Q: What does HSE06+D3(BJ) give for CrSiTe3 [R-3]?
A: The largest local spin magnetic moment μ_spin is 3.382 μ_B.
Experimentally, CrSiTe3 (R-3) has an ordered moment of 2.86 μB (layered rhombohedral, single crystal, for Cr, 2 K, dc magnetization).

Task: estimate the DFT (r2SCAN) result for SrCoF6 [R-3m].
Answer: largest local spin magnetic moment μ_spin 3.471 μ_B

Q: What does DFT-PBEsol give for K2CoF2Br2 [C2/m]?
A: The largest local spin magnetic moment μ_spin is 2.432 μ_B.

Task: estimate the WC result for Mn2RuC6As6 [P-31m].
Answer: largest local spin magnetic moment μ_spin 4.074 μ_B

Q: What does PBEsol+U give for Rb2CrF5 [P4/mmm] (+4.5% biaxial strain in the (001) plane)?
A: The largest local spin magnetic moment μ_spin is 2.926 μ_B.

Task: estimate the DFT (r2SCAN) result for Cr2InGaO6 [Pm] (on the lattice of Mo2InGaO6).
Answer: largest local spin magnetic moment μ_spin 2.654 μ_B

Q: What does r2SCAN+D3(BJ)-ATM give for Cs2KMoBr6 [Fm-3m]?
A: The largest local spin magnetic moment μ_spin is 2.384 μ_B.

Q: What does optB86b-vdW+U+SOC give for MoZnInF6 [P312]?
A: The largest local spin magnetic moment μ_spin is 2.528 μ_B and the magnitude of the largest atomic orbital magnetic moment is 0.089 μ_B.